Simulation summary

With r2SCAN, we obtain for a substitutional N impurity at the C site in Zr2CS MAX phase (25% N) a lattice constant a of 3.424 Å, a lattice constant c of 12.13 Å, a mean distance from the doped site to its 6 nearest neighbours of 2.293 Å and a change in volume per atom of -0.856 %. With PBE, we obtain for a substitutional Ta impurity at the Hf site (next to 6 C) in Hf4C3N [Pm-3m] (1 in 16) (remark: doubtful) a substitution energy of 0.5 eV. Calculations on a (100) slab of Co-Pt-Ni compound CoPt2Ni3 [C2/m] (12.8 Å film) with PBE yield a surface energy of 1.3 J/m2. With PET-OMat-S (machine-learned potential), we obtain for a substitutional Ga impurity at the Cd site in magnesium cadmium zinc oxide (MgCdZn2O4) [Amm2] (1 in 4) a substitution energy of -1.5 eV. With PBEsol, we obtain for the Pb2SSe(11-20) surface [R-3m] (8.6 Å film) an ionization potential of 4.8 eV. With rev-vdW-DF2, we obtain for a freestanding sheet of tin oxide (SnO) [Pbcm] (1 layer) a calculated band gap of 2.2 eV. As measured, SnO (P4/nmm) has an optical gap of 4.2 eV (nanostructure, 1 layer, electron energy-loss onset). With PBE, we obtain for the B2 NiMn(110) surface (10.1 Å film) a work function of 4.4 eV. With PBEsol, we obtain for Sb substituting for Nb in NbH [I4/mmm] (1 in 16) a substitution energy of 0.9 eV. With vdW-DF2, we obtain for a (100) slab of umangite (Cu3Se2) (12.5 Å film) (remark: doubtful: it includes the strain energy of another functional's geometry) a surface energy of 0.8 J/m2. With PBE, we obtain for a sheet of GeS a lattice constant a of 3.658 Å, a lattice constant b of 4.449 Å and a height between the outermost atoms of 2.556 Å. Calculations on Tl [P63/mmc] with PBE yield a lattice constant a of 3.618 Å, a lattice constant c of 5.559 Å, a density of 10.77 g/cm³, a mean distance to the nearest neighbour of 3.477 Å and a shortest distance between two atoms of 3.477 Å. Experimentally, it has a = 3.46 Å (hex) and a density of 11.86 g/cm³ (α, 298 K). Calculations on a neutral P vacancy in B3 AlP (54-atom cell) with HSE03 (remark: doubtful: the moment doesn't fit the electron count, so bands are partly filled on this k-mesh) yield a calculated widest gap near the Fermi level of 1.439 eV, a calculated gap between filled and empty levels of 0.000 eV, a net spin moment of the cell of 0.750 μB and a largest spin moment on one atom of 0.036 μB. In the lab, undoped AlP (F-43m) shows a band gap of 2.45 eV (300 K). Calculations on the Zn4Se2TeS(100) surface [I-42m] (8.5 Å film) with HSE06@PBE yield an ionization potential of 5.0 eV. With LDA, we obtain for the Co-Al-Fe compound Co2AlFe [P4/mmm] a magnetic moment of 1.1 μB/atom. As measured, Co2AlFe (Fm-3m) has a saturation moment per atom of 1.32 μB (low temperature compared to Tc, SQUID magnetometry). With PBEsol, we obtain for a substitutional C impurity at the N site in B3 HfN (1 in 16) a substitution energy of 2.1 eV. Calculations on a thin (001)-oriented layer of chromium oxide (CrO2) (about 7 Å thick, with S for the outermost O) with WC yield a density of states within about 0.2 eV of the Fermi level of 0.326 states/eV per atom, a spin polarisation near the Fermi level of 98.09 % and a largest spin moment on one atom of 2.017 μB. With SevenNet-0 (machine-learned potential), we obtain for CuAl2O4 [Fd-3m] a volume of 10 Å³/atom. As measured, CuAl2O4 (Fd-3m) has a volume of 9.40 Å³/atom (diffraction). Calculations on a freestanding sheet of zinc gallium sulfide (ZnGa2S4) [R-3m] (2 layers) with revPBE+D3(BJ) yield a calculated band gap of 1.2 eV. Calculations on a neutral S vacancy (next to 2 Ta and 1 W) in Ta2WReS8 [Pmm2] (24-atom cell, from the pure elements) with rev-vdW-DF2 yield a formation energy of 3.3 eV. Calculations on a (010) slab of Au-Ag compound Au2Ag [Immm] (8.2 Å film) with LDA yield a calculated band gap of 0.0 eV. With PBE, we obtain for tantalum silicide (TaSi) [Fm-3m] a bulk modulus of 162 GPa. Calculations on the beta-TaNO(001) surface [P21/c] (7.7 Å film) with r2SCAN yield an electron affinity of 5.0 eV. Calculations on the Nb-W-Mo compound Nb2WMo3 [Cmm2] with PBEsol yield a lattice constant a of 3.166 Å, a lattice constant b of 4.501 Å, a lattice constant c of 13.49 Å, a density of 11.36 g/cm³, a mean distance to the nearest neighbour of 2.710 Å and a shortest distance between two atoms of 2.683 Å. With revPBE, we obtain for a (110) slab of beryllium telluride (BeTe) [F-43m] (9.9 Å film) an ionization potential of 5.3 eV. Calculations on a neutral S vacancy (next to 2 Mo and 1 Re) in MoReS2Te2 [Imm2] (24-atom cell, from the pure elements) with AM05 (remark: doubtful: it includes the strain energy of another functional's geometry) yield a formation energy of 4.1 eV. With PBE, we obtain for SrPbTiSnO6 [F-43m] a mean electronic relative permittivity of 6.028, a long-wavelength refractive index (mean over directions) of 2.455 and a birefringence (extraordinary less ordinary index) of 0.000. With AM05, we obtain for a (110) slab of magnesium oxide (MgO) [F-43m] (6.5 Å film) a calculated smallest direct gap of 3.151 eV. When bulk MgO (Fm-3m) is measured, the band gap is 7.67 eV (ground-state structure, not zinc-blende). With PBE, we obtain for the LiZnPS4(100) surface [I-4] (8.6 Å film) (remark: doubtful: it includes the strain energy of another functional's geometry) a surface energy of 0.3 J/m2. With PET-MAD-S 1.6 (machine-learned potential), we obtain for In3GaAsN3 [Pm] a shear modulus (Hill average) of 41.21 GPa, a Young's modulus (Hill average) of 109.8 GPa, a highest zone-centre vibration of the computed cell of 593.8 cm⁻¹ and an energy of mixing from In3GaN4 and In3GaAs4 in the Pm structure of 209.7 meV/atom. Calculations on a (110) slab of hafnium titanium nitride (HfTiN2) [P4/mmm] (6.6 Å film) with PBEsol yield a work function of 2.5 eV. With PBE, we obtain for a neutral Al vacancy (site 3 of 5) in Al5P4As [R3m] (30-atom cell, from the pure elements) a formation energy of 4.8 eV. Calculations on the beta-SbO2(001) surface (6.5 Å film) with PBEsol yield a work function of 5.2 eV.